Simulation summary

formula & space group & method & result & measured \\
\hline
CdZnSSe & P3m1 & HSE06@PBE & calculated smallest direct gap 1.427 eV & Cd0.5Zn0.5S0.5Se0.5 (wurtzite, P63mc): band gap 2.45 eV (film, 300 K, optical transmission) \\
trigonal Cd$_{3}$SeTe$_{2}$ & P-3m1 & DFT (PBEsol) & lattice constant a 4.138 Å; lattice constant c 10.31 Å; density 7.296 g/cm³; mean distance to the nearest neighbour 2.917 Å; shortest distance from Te to its first shell of neighbours 2.980 Å; longest distance from Te to its first shell of neighbours 2.998 Å & - \\
hexagonal B$_{3}$N$_{4}$Sb & P-6m2 & rev-vdW-DF2 & volume 11.3 Å³/atom & - \\
cubic Ge & Ia-3 & DFT (PBEsol) & volume 21.0 Å³/atom & Ge (Fd-3m): volume 22.64 Å³/atom (298 K, diffraction) \\